| crystal | symmetry | case | experimental value | method | remark | result |
|---|---|---|---|---|---|---|
| Ta₂NbWO₈ | #10 | - | - | GGA-PBE | - | crystal density 8.966 g/cm³; mean nearest-neighbour distance 2.021 Å |
| CdAl₂GeO₆ | #146 | - | - | GGA-PBE | - | theoretical band gap 2.51 eV |
| β-Lu₂Si₂O₇ | - | same cell size and shape as In₂Si₂O₇ | unstrained Lu2Si2O7 (C2/m): optical gap 7.15 eV (10 K, exciton peak in synchrotron VUV luminescence excitation) | GGA-PBEsol | - | theoretical band gap 4.69 eV |
| Sc₅GaN₆ | #10 | - | - | PET-MAD-S 1.6 (machine-learned potential) | without LO-TO splitting | highest phonon wavenumber at q = 0 (without LO–TO splitting) 680 cm^-1 |